First-principles data

1. nickel hexachlorostannate in R3, lattice parameters set to NiSnBr6 values: rev-vdW-DF2 largest spin moment on one atom 1.440 μB
2. Li2NiMn3O8 in R-3m, -0.5% biaxial strain in the (0001) plane: HSE06 (remark: not the ground state) largest spin moment on one atom 2.686 μB; vs lab value: unstrained LiNi0.5Mn1.5O4 (cation-ordered cubic spinel, P4332): ordered moment 2.8 μB (for Mn, 5 K, neutron powder diffraction)
3. Gd3Al2P4 in C2/c: PBE+U largest spin moment on one atom 6.990 μB
4. Li2IrO3 in C2/m, +1% uniaxial strain along [001]: HSE06@PBE largest spin moment on one atom 0.554 μB; vs lab value: Li2IrO3 (Fddd): ordered moment 0.47 μB (for Ir, for a moment that rotates on an ellipse, at 5.6 K, by neutron diffraction, on a powder)
5. VNbO4 in Pmma, spin-polarized, FM: HSE06 largest spin moment on one atom 1.713 μB
6. NiTiO3 in R3c: mBJ largest spin moment on one atom 1.734 μB; vs lab value: NiTiO3 (trigonal, R-3): ordered moment 2.2 μB (for Ni, 4.2 K)
7. Li3Fe4CoO8 in P-1: PBE+U largest spin moment on one atom 4.270 μB
8. LiGdPt6O8 in Pm-3: PBE+U largest spin moment on one atom 6.840 μB
9. VTaO4 in P-4m2: r²SCAN largest spin moment on one atom 1.563 μB
10. SnNiBr4, sheet, lattice parameters set to CoNiBr4 values: WC largest spin moment on one atom 1.297 μB
11. O'3-NaNiO2 in C2/m: WC+U largest spin moment on one atom 1.113 μB; vs lab value: ordered moment 1 μB (monoclinic Jahn-Teller distorted layered structure, powder, for Ni, neutron diffraction)
12. Bi4Mn3FeO12 in R3: r²SCAN largest spin moment on one atom 4.020 μB
13. iron orthotitanate in Fd-3m: PBE largest spin moment on one atom 3.502 μB; vs lab value: Fe2TiO4 (phase not stated): ordered moment 4.2 μB (for Fe, 4.2 K)
14. CsVBr3 in P63/mmc: PBEsol largest spin moment on one atom 2.481 μB; vs lab value: ordered moment 1.87 μB (CsNiCl3 type, for V, neutron diffraction)
15. C15 EuAl2: PBEsol largest spin moment on one atom 6.526 μB
16. Rb4MnBi2 in C2221: PBE largest spin moment on one atom 4.170 μB
17. cesium manganese fluoride in Pm-3m, lattice parameters set to CsTiF3 values: LDA largest spin moment on one atom 4.429 μB; vs lab value: unstrained CsMnF3 (Pm-3m): ordered moment 4.77 μB (for Mn, 10 K, neutron powder diffraction)
18. Rb2CoF5 in C2/m: r²SCAN largest spin moment on one atom 3.200 μB
19. ilmenite-type manganese metagermanate, (0001) in-plane biaxial strain of +1.6%: PBEsol largest spin moment on one atom 4.392 μB, energy relative to the unstrained cell 5.613 meV/atom, mean in-plane stress, positive in tension 5.625 GPa; vs lab value: MnGeO3 (R-3): ordered moment 4.6 μB (for Mn, at 4.2 K, by neutron diffraction, on a powder)
20. Cr3CoO6 in Pc: r²SCAN largest spin moment on one atom 2.860 μB
21. LiCrVO5 in Pmn21: PBE+U largest spin moment on one atom 2.020 μB
22. La5Fe3Al2 in I213: PBE largest spin moment on one atom 0.000 μB
23. Ti2CrFeO6 in P1: PBE+U largest spin moment on one atom 3.720 μB
24. Hg2CuTi-type Ti2CoSi, (001) in-plane biaxial strain of +2%: LDA (VWN) largest spin moment on one atom 1.288 μB